ZnO (space group P63/mmc) was studied in PBE+D3(BJ), where its theoretical E$_g$^dir equals 0.739 eV. In the lab, ZnO (P63mc) shows a band gap of 3.35 eV (300 K).
Within PBE, Mg$_2$CdZnO$_4$ (space group P4/mmm) (+2% uniaxial strain along [110]) is found to have a mean strain normal to the load axis of -0.525 %.
trisodium orthovanadate (space group I$\bar{4}$2m) (+2.4% biaxial strain in the (001) plane) was studied in r²SCAN (remark: without LO-TO splitting), where its highest-frequency Γ mode without LO–TO splitting equals 832 1/cm.
Within r²SCAN, molybdenum is found to have an incompressibility of 273 GPa. Experiment gives it a bulk modulus of 261 GPa (bcc).
Within PET-OMat-S (machine-learned potential), PtIn2 (space group Fm-3m) (-1% biaxial strain in the (001) plane) is found to have a volume per atom of 22 A^3/atom. In the lab, unstrained PtIn2 (Fm-3m) shows a volume of 21.48 Å³/atom (diffraction).
Within r²SCAN, ordered Hf$_{0.25}$Ti$_{0.75}$Si (space group Pm) (+2% biaxial strain in the (001) plane, other dimensions held) is found to have an avg. NN distance r$_{NN}$ of 2.538 Å, a shortest Ti–neighbor distance in the first coordination shell of 2.596 Å and a longest Ti–X distance (X = first-shell neighbor) of 2.842 Å.
Within HSE06@PBE, ordered Ge$_{0.5}$Si$_{2.5}$N$_4$ (space group Pm) (+3% uniaxial strain along [010]) is found to have a theoretical band-gap energy of 4.9 eV.
fluorite-type lutetium dihydride was studied in PBEsol, where its minimum optical phonon frequency ω$_{min}$ at the Γ point (imaginary modes negative) equals 998.9 1/cm.
Within PBE, Zr$_2$Sn$_3$O$_{10}$ (space group Cmmm) is found to have a mass per unit volume of 6.031 g/cm³, an avg. NN distance r$_{NN}$ of 2.097 Å, a lattice parameter along the a axis of 6.873 Å, a b of 6.901 Å, a cell length c of 16.22 Å and a mean Zr-site bond distance (CN = 6) of 2.111 Å.
Within PET-OMat-S (machine-learned potential), Ti$_3$W$_3$C$_5$ (space group Cm) (+1.6% biaxial strain in the (001) plane) is found to have a strain energy E$_s$ of 7.594 meV atom⁻¹ and an average in-plane stress (tensile positive) of 6.789 GPa.
Within PBE, Co$_2$PdPtCu$_4$ (space group P4mm) (at 15 GPa) is found to have a near-Fermi-level density of states (DOS, window half-width ≈ 0.2 eV) of 0.683 states/eV per atom, a spin polarisation of the electronic states near the Fermi level of -47.30 % and a maximum site-projected spin moment of 1.677 μB.
Within PBEsol, ordered Mg$_{0.25}$Zn$_{0.75}$O (space group P3m1) is found to have a formation energy per atom of -1.8 eV/atom.
Within PET-OMAD-S+D3(BJ) (machine-learned potential), W4S3Se5 (space group P3m1) (P3m1 order with 25% unlike pairs) is found to have an E − E(P3m1 order, 30% unlike pairs) of 3.318 meV atom⁻¹.
WTi$_2$VO$_8$ (space group Pmmm) (-1% uniaxial strain along [100]) was studied in PBE, where its magnetic moment per atom equals 0.2 μB/atom.
Within GW (G0W0@LDA), rutile titanium(IV) oxide is found to have a theoretical E$_g$^dir of 3.254 eV. When TiO2 (P42/mnm) is measured, the smallest direct gap is 3.2 eV (rutile).
GaAl$_5$N$_3$P$_3$ (space group Cm) (+1% biaxial strain in the (001) plane, other dimensions held) was studied in MACE-MPA-0 (machine-learned potential), where its strain energy E$_s$ equals 2.125 meV atom⁻¹ and its average in-plane stress (tensile positive) equals 2.218 GPa.
GaAl (space group C2/m) (+3% biaxial strain in the (001) plane) was studied in LDA, where its average Fermi velocity equals 12.96 10⁵ m/s.
IrPtAgAl (space group P4mm) was studied in vdW-DF-C09 (remark: doubtful: it includes the strain energy of another functional's geometry), where its formation energy per atom equals -0.2 eV/atom.
ordered WS$_{1.5}$Te$_{0.5}$ (space group P3m1) was studied in HSE06@PBE, where its theoretical E$_g$^dir equals 1.622 eV.
TaNbCN (space group P31m) was studied in PET-OMAD-S (machine-learned potential) (remark: without LO-TO splitting), where its highest-frequency Γ mode without LO–TO splitting equals 660 1/cm.
Within PBE, ordered Hf$_{0.5}$Ti$_{0.5}$N (space group P4/mmm) (+1.6% uniaxial strain along [110]) is found to have a volume per atom of 11 A^3/atom.
Within LDA, ScSb$_3$Se$_4$Te$_2$ (space group R3m) (+0.5% biaxial strain in the (0001) plane) is found to have a strain energy E$_s$ of 0.393 meV atom⁻¹ and an average in-plane stress (tensile positive) of 0.470 GPa.
Within PBEsol, Li$_2$ZnSnSe$_4$ (space group I$\bar{4}$) (+2% biaxial strain in the (001) plane) is found to have an electron effective mass of 0.24 m0.
LiLa$_3$In$_4$ (space group I4mm) was studied in PBE, where its formation energy per atom equals -0.4 eV/atom.
GaAl$_2$As$_3$ (space group P3m1) (+0.5% biaxial strain in the (0001) plane) was studied in PBEsol, where its minimum optical phonon frequency ω$_{min}$ at the Γ point (imaginary modes negative) equals 58.59 1/cm.
ordered Ge$_{0.25}$Si$_{0.75}$ (space group P2/m) was studied in Tersoff (force field), where its volume per atom equals 21 A^3/atom.
calcite-type indium(III) borate was studied in GW (G0W0@PBE), where its theoretical band-gap energy equals 4.5 eV. Experiment gives it a band gap of 5.3 eV (calcite type, powder).
Zr$_2$Fe$_3$Ge (space group P6$_3$/mmc) (-1.2% biaxial strain in the (0001) plane) was studied in CHGNet 0.3.0 (machine-learned potential), where its strain energy E$_s$ equals 2.087 meV atom⁻¹ and its average in-plane stress (tensile positive) equals -1.870 GPa.
Within LDA, Co$_3$Cu$_3$Sn$_2$ (space group R3m) (on the lattice of Co3Au3Sn2) is found to have a magnetic moment per atom of 0.5 μB/atom.
TiRu$_2$IrO$_8$ (space group Pmmm) was studied in SCAN (remark: doubtful), where its near-Fermi-level density of states (DOS, window half-width ≈ 0.4 eV) equals 0.371 states/eV per atom, its spin polarisation of the electronic states near the Fermi level equals -15.83 % and its maximum site-projected spin moment equals 1.279 μB.
Within PBEsol, MoRu$_4$ (space group P$\bar{6}$m2) (-1% biaxial strain in the (0001) plane) is found to have a lattice parameter along the a axis of 2.683 Å, a cell length c of 21.70 Å, a mass per unit volume of 12.28 g/cm³, an avg. NN distance r$_{NN}$ of 2.641 Å, a shortest Ru–neighbor distance in the first coordination shell of 2.625 Å and a longest Ru–X distance (X = first-shell neighbor) of 2.721 Å.
HfGe$_3$O$_8$ (space group P$\bar{4}$2m) was studied in PBE0, where its theoretical band-gap energy equals 4.3 eV.